First-principles data

We ran DFT-r2SCAN on Al$_4$InSb$_5$ (Imm2) and found that its calculated energy gap is 1.35 eV. We ran DFT-r2SCAN on AlGaO$_3$ (P2$_1$/m) (fixed ScAlO$_3$ cell) and found that its calculated energy gap is 3.21 eV. In the lab, AlGaO3 (alloy, R-3c) shows a band gap of 6.45 eV (film, XPS energy-loss onset). We ran DFT-HSE06 on AlRu$_3$W$_2$ (P4/mmm) and found that its calculated energy gap is 0.00 eV. We ran M05 on AlGa$_3$N$_3$P (R3m) and found that its calculated energy gap is 1.74 eV. We ran DFT-HSE06 on Zn$_2$Au$_2$LaB (P4/mmm) (fixed LaRh$_2$Zn$_2$B cell) and found that its calculated energy gap is 0.00 eV. We ran DFT-r2SCAN on In$_2$Ti$_6$N (P$\bar{3}$m1) and found that its calculated energy gap is 0.00 eV. We ran DFT-HSE06 on CoIrPt8 (P4/m) and found that its calculated energy gap is 0.00 eV. When LiBSe2 (I-42d) is calculated with HSE03, the calculated energy gap is 2.64 eV. When TaKF$_6$ (R$\bar{3}$) is calculated with DD-PBE0, the calculated energy gap is 13.80 eV. When Ag$_2$CaGe$_2$ (I4/mmm) (-2% uniaxial strain parallel to [110]) is calculated with DFT-HSE06, the calculated energy gap is 0.00 eV. When W2RhNi (Pmm2) is calculated with HISS, the calculated energy gap is 0.00 eV. We ran DFT-PBEsol on Sn$_2$Co$_2$Ni (P3m1) and found that its calculated energy gap is 0.00 eV. We ran DD-PBE0 on Rh$_2$TiHfAs$_2$ (P$\bar{4}$m2) and found that its calculated energy gap is 1.24 eV. We ran AK13 on Al2HfO5 (Cmcm) and found that its calculated energy gap is 6.20 eV. We ran HSE12s on LiSc2NbO6 (R3) and found that its calculated energy gap is 5.72 eV. We ran AM05 on La2S3 (C2/c) and found that its calculated energy gap is 2.05 eV. Measurements on La2S3 (phase not stated) find a band gap of 2.7 eV. When ZnMgSe$_2$ (P3m1) (uniaxial strain ∥ [0001]: -3%, transverse dimensions constant) is calculated with WC, the calculated energy gap is 1.68 eV. When WCdBa$_2$O$_6$ (I4/m) (at a pressure of 2 GPa) is calculated with DFT-r2SCAN, the calculated energy gap is 3.57 eV. When Al$_2$GaScN$_4$ (Pmm2) (+4.5% equibiaxial strain in (001), other strain components zero) is calculated with DFT-HSE06, the calculated energy gap is 3.76 eV. We ran DD-RSH-CAM on AlInGa2S4Se2 (P1) and found that its calculated energy gap is 2.17 eV. When Zr$_2$Lu$_3$YP$_6$ (Amm2) ((010) biaxial strain, ε = +1.5%) is calculated with LDA (VWN), the calculated energy gap is 0.00 eV. When Pb5S3Se2 (R-3m) (-4.5% uniaxial strain along [0001]) is calculated with DFT-HSE06, the calculated energy gap is 0.37 eV. When Ir$_4$Nb (I4/m) is calculated with LDA (VWN), the calculated energy gap is 0.00 eV. When Ge5Si3 (R3m) is calculated with DFT-HSE06, the calculated energy gap is 1.07 eV. When Ga2Al3P5 (R3m) is calculated with DFT-HSE06, the calculated energy gap is 2.19 eV. When TlY$_2$CsS$_4$ (P$\bar{6}$m2) (fixed CsY$_2$TlSe$_4$ cell) is calculated with HLE16, the calculated energy gap is 3.02 eV. When ZnRhY (Cmcm) is calculated with BEEF-vdW, the calculated energy gap is 0.00 eV. When LaPt2Al2B (P4/mmm) is calculated with SCAN, the calculated energy gap is 0.00 eV. When In$_3$Ir$_2$ (P$\bar{3}$m1) is calculated with DFT-HSE06, the calculated energy gap is 0.00 eV. We ran HSEsol on Rh2ZnGe (Fm-3m) and found that its calculated energy gap is 0.00 eV. When Mg$_2$BaSeS$_2$ (Immm) (-3% uniaxial strain parallel to [001]) is calculated with DFT-HSE06, the calculated energy gap is 2.69 eV. When Zn$_3$Zr (P6$_3$/mmc) is calculated with rMS-RPBEl, the calculated energy gap is 0.00 eV.